Y2SnTe4 (P-1) (P-1 order) was studied in PET-OMAD-S (machine-learned potential), where its mean atomic volume equals 33 A^3/atom.

Within PBEsol, the Ir-In compound Ir7In (#225) is found to have an enthalpy of formation of 0.1 eV per atom.

bismuth molybdenum nitride (BiMoN2) (#166) was studied in PBEsol, where its average DOS within approximately ±0.2 eV of the Fermi level equals 0.763 states/eV per atom and its average band velocity magnitude at E_F equals 3.727 10⁵ m/s.

magnesium molybdenum sulfide (MgMo5S8) (#216) was studied in MACE-MPA-0 (machine-learned potential), where its enthalpy of formation equals -0.6 eV per atom.

GaIn4AsP4 (R3m) was studied in r²SCAN, where its CBM effective mass equals 0.07 m_0.

the W-Au-Zn-Pd compound W2Au10Zn3Pd (#38) (biaxially strained by -1.5% in the (001) plane) was studied in r²SCAN, where its longest center-to-vertex distance in the Au coordination polyhedron equals 3.097 Å and its out-of-plane strain normal to (001) equals 2.258 %.

MnRu2Co (I4/mmm) was studied in PBEsol+DMFT (remark: not the ground state), where its largest long-lived d-shell local moment in the paramagnetic state equals 1.325 Bohr magnetons, its largest instantaneous d-shell magnetic moment equals 2.424 Bohr magnetons and its mass enhancement factor equals 1.946.

Within SOGGA, ordered In0.8Ga0.2As0.2Sb0.8 (#44) (biaxially strained by +0.8% in the (001) plane) is found to have an average of the two in-plane principal stresses (tension taken as positive) of 0.467 GPa.

zirconium tantalum germanide (Zr2Ta2Ge3) (#12) was studied in PBEsol, where its enthalpy of formation equals -0.5 eV per atom.

Within PBEsol, NiSr2O2Cl2 (#139) (FM state) is found to have an average DOS within approximately ±0.4 eV of the Fermi level of 0.415 states/eV per atom, an electron spin polarization in an energy window around E_F of -46.41 % and a highest spin moment of any atom of 0.519 Bohr magnetons.

Within PET-MAD-S 1.6 (machine-learned potential), copper aluminum bromide (CuAlBr4) (#82) is found to have an elastic stiffness coefficient c44 of 12.77 GPa, an isotropic Poisson ratio (VRH) of 0.221, a longitudinal sound velocity v_l (polycrystalline) of 2.403 km s⁻¹, a shear sound speed (polycrystalline) of 1.437 km s⁻¹ and a θ_D^el of 153.2 K.

Within PBEsol+D3(BJ), calcium lead chloride (Ca2PbCl6) (#162) is found to have a CBM effective mass of 2.32 m_0.

ordered AlP0.75As0.25 (#160) was studied in HSE06 (remark: doubtful: it includes the strain energy of another functional's geometry), where its enthalpy of formation equals -0.7 eV per atom.

Within r²SCAN, molybdenum manganese arsenide (MoMnAs) (#131) is found to have a mean atomic volume of 15 A^3/atom.

Within PET-OMAD-S (machine-learned potential), Au2PBi (I-42d) is found to have a lowest zone-center optical phonon frequency (negative if imaginary) of 30.19 cm⁻¹.

the La-Ni-Al compound LaNiAl (#12) was studied in r²SCAN, where its enthalpy of formation equals -0.5 eV per atom.

Within optB88-vdW, the Nb-Ru-Al compound NbRu4Al3 (#123) is found to have an average DOS within approximately ±0.4 eV of the Fermi level of 0.561 states/eV per atom.

ordered Sn0.5Ge2Si0.5N4 (#82) was studied in SCAN+rVV10, where its mean atomic volume equals 12 A^3/atom.

Within HSE06, the Ni-Pd-In compound NiPdIn2 (#25) (biaxially strained by +1% in the (001) plane) is found to have a calculated E_gap of 0.0 eV.

Within mTASK, chalcopyrite-type CuPN2 is found to have a calculated direct gap E_g,dir of 2.677 eV.

potassium lanthanum oxide (KLaO2) (#194) was studied in rev-vdW-DF2 (remark: doubtful), where its CBM effective mass equals 0.53 m_0.

Within r²SCAN, Mn3Ir (I4/mmm) (-1.2% biaxial strain in the (001) plane) (remark: doubtful) is found to have an average DOS within approximately ±0.2 eV of the Fermi level of 0.868 states/eV per atom, an electron spin polarization in an energy window around E_F of 32.50 % and a highest spin moment of any atom of 2.830 Bohr magnetons. Measurements on unstrained Mn3Ir (phase not stated) find an ordered moment of 2.6 μB (for Mn).

Within rev-vdW-DF2, stibnite Sb2S3 (Pnma) (+0.75% biaxial strain in the (100) plane) is found to have a mean atomic volume of 24 A^3/atom. Experimentally, unstrained Sb2S3 (Pnma) has a volume of 24.16 Å³/atom (diffraction).

Sn4C2TeSe (P-6m2) was studied in SCAN, where its average DOS within approximately ±0.2 eV of the Fermi level equals 0.385 states/eV per atom.